We ran r²SCAN on Sr2W3O8 (space group C2/m, No. 12) (under biaxial strain of -2.4% in the (010) plane) (remark: doubtful) and found that its strain energy is 15.49 meV/atom.
We ran r²SCAN on WMoSi3C5 (space group R3m) (-1.5% biaxial strain in the (0001) plane) and found that its near-Fermi-level density of states (DOS, window half-width ≈ 0.2 eV) is 0.325 states/eV per atom, its strain energy is 8.471 meV/atom and its avg. in-plane stress (+ = tension) is -8.098 GPa.
When Co2Ni3 (space group Immm, No. 71) is calculated with BEEF-vdW (remark: doubtful: it includes the strain energy of another functional's geometry), the formation energy per atom is 0.02 eV/atom.
We ran HSE06 on WRh3 (space group P63/mmc) and found that its atomic volume is 13.8 Å3/atom. As measured, it has a volume of 14.00 Å³/atom (diffraction).